First-principles data

crystal  symmetry  system  functional  remark  result  lab value
HfTa2C3  P-3m1  -  SevenNet-0 (machine-learned potential)  -  elastic stiffness c44 176.7 GPa  -
ScGa2AlO6  R3  R3 order with 54% unlike pairs  SevenNet-l3i5 (machine-learned potential)  -  arithmetic mean of the Voigt and Reuss shear moduli 84.61 GPa; modulus of elasticity (Hill average) 221.3 GPa; elastic stiffness c11 337.3 GPa; elastic stiffness c12 159.2 GPa; elastic stiffness c13 111.5 GPa; elastic stiffness c33 299.4 GPa  -
La2CoSnO6  Fm-3m  -  DFT-PBEsol  -  magnetic moment per atom 0.3 μB/atom  -
A15 Zr3Au  -  -1% biaxial strain in the (110) plane  PET-OMat-S (machine-learned potential)  -  strain-induced change in total energy 2.535 meV atom⁻¹; average in-plane stress (σ_xx + σ_yy)/2 (tensile > 0) -1.930 GPa  -
Mo2S3Se  P-3m1  +4.5% shear strain between [1-100] and [11-20]  GFN1-xTB (tight binding)  -  calculated electronic band gap 0.8 eV  Mo2S3Se (alloy, P63/mmc): optical gap = 1.79 eV (1 layer, photoluminescence)
tetragonal CaO2  I4/mmm  -  MACE-MPA-0 (machine-learned potential)  doubtful: the cell is unstable against strain in DFT  arithmetic mean of the Voigt and Reuss shear moduli 41.81 GPa; modulus of elasticity (Hill average) 105.0 GPa; elastic stiffness c11 224.1 GPa; elastic stiffness c12 74.77 GPa; elastic stiffness c13 53.69 GPa; elastic stiffness c33 47.73 GPa  -
MnGeO2  C2/m  -  rev-vdW-DF2  -  E_f -1.2 eV atom⁻¹  -
zinc-blende ZnSe  F-43m  -  SCAN  -  volume 23 Å3/atom  volume = 22.76 Å³/atom (diffraction)
ZrPt3Se8  P2/m  +1.6% biaxial strain in the (001) plane, other dimensions held  DFT-r2SCAN  -  DOS near E_F (about ±0.4 eV) 0.205 states/eV per atom  -
trigonal Se  P3221  -  MACE-MPA-0+D3(BJ) (machine-learned potential)  doubtful: it relaxed to a cell whose proportions differ from the given one's by over 8%  volume 29 Å3/atom  volume = 26.10 Å³/atom (diffraction)
Ga5AlP6  P3m1  +1% uniaxial strain along [1-100], other dimensions held  DFT-PBE  -  m_h* (harmonic average over directions) 0.261 m0; strain-induced change in total energy 0.889 meV atom⁻¹; σ (uniaxial, tension positive) 1.508 GPa  -
wurtzite InP  -  -  DFT-PBE  -  lowest optical phonon frequency at Γ (imaginary shown as negative) 53.70 1/cm  -
In3Ga2N3As2  Imm2  -  DFT-PBEsol  -  DOS near E_F (about ±0.2 eV) 0.127 states/eV per atom  -
tetragonal SnTiO3  -  -  PBE+U  -  calculated electronic band gap 1.5 eV  SnTiO3 (R-3): band gap = 1.82 eV (powder, diffuse reflectance)
TlBiS2  R-3m  +1.5% biaxial strain in the (0001) plane  DFT-PBE  -  lattice strain Δd/d_0 of the (0001) planes -1.468 %  -
SiC  P-6m2  +1% uniaxial strain along [1-100]  GFN1-xTB (tight binding)  doubtful  m_h* (harmonic average over directions) 1.734 m0  unstrained SiC (4H, P63mc): hole mass = 1 m_e (300 K)
PtS2  -  sheet  DFT (LDA)  -  calculated direct gap E_g,dir 1.903 eV  -
ZrHfO4  P4/mmm  -  HSEsol  -  calculated electronic band gap 5.0 eV  -
ZnSnO3  C2/m  -  MACE-MPA-0+D3(BJ) (machine-learned potential)  -  arithmetic mean of the Voigt and Reuss shear moduli 44.95 GPa; modulus of elasticity (Hill average) 120.7 GPa  -
HgGeCl6  -  two-dimensional structure  PBE+D3  -  VBM depth below vacuum 7.5 eV  -
PtPd2Ni3Si3  Amm2  -  DFT-r2SCAN  -  DOS near E_F (about ±0.2 eV) 0.239 states/eV per atom  -
In3GaN4  Pm  -  PET-OMat-S (machine-learned potential)  -  volume 15 Å3/atom  -
NiSe  -  sheet, +4% biaxial strain in its plane  DFT (LDA)  -  work function Φ 4.7 eV  -
Pd2GeSi  P2_1/m  -  DFT-PBE  -  volume 16 Å3/atom  -